Computed values

* PtPdPb [C2/m]: LDA density of states within about 0.2 eV of the Fermi energy 0.373 states/eV per atom
* LiSbS2 [Pnma]: DSH theoretical direct gap Eg,dir 2.707 eV
* MgNbCo2 [P4/mmm], on the lattice of MgNbPt2: r2SCAN lowest optical phonon frequency at Γ (imaginary shown as negative) 66.47 1/cm
* cubic Laves phase LaCo₂: PBEsol+SOC net magnetization 0.4 μB per atom
* Rb₂CdZnF₆ [Fm3̄m]: AM05 atomic volume 16 A^3/atom
* KNbO₃ [Amm2], +1.6% (010) biaxial strain: r²SCAN+D3(BJ)-ATM theoretical E_gap 2.5 eV
* ZnB₂O₄ [C2/c]: HSE06+BSE Eb^exc of the direct-exciton ground state 1.129 eV, refractive index at λ = 589 nm from the Bethe–Salpeter equation 1.789; vs lab value: ZnB2O4 (phase not stated): refractive index 1.673 (at 589 nm, greatest principal value)
* Mn₂CdGe [I4mm]: PET-OMat-S (machine-learned potential) VRH shear modulus G 34.10 GPa, Hill Young's modulus EH 79.19 GPa, C11 105.2 GPa, C12 -6.98 GPa, C13 15.07 GPa, C33 94.21 GPa
* Rh5Ni [P4/mmm], +2% uniaxial strain along [001], other dimensions held: MACE-MPA-0 (machine-learned potential) (remark: without LO-TO splitting) highest phonon wavenumber at q = 0 (without LO–TO splitting) 205 1/cm
* Rb5NaO2Te [P4/mmm]: HSE06 theoretical direct gap Eg,dir 1.630 eV
* BaTiO₃ [C222₁]: GAM atomic volume 14 A^3/atom; vs lab value: BaTiO3 (R3m): volume 12.83 Å³/atom (diffraction)
* Hf₃Ti₃MoW₂Cu₃ [Imm2]: AM05 (remark: doubtful: it includes the strain energy of another functional's geometry) formation energy per atom 0.0 eV per atom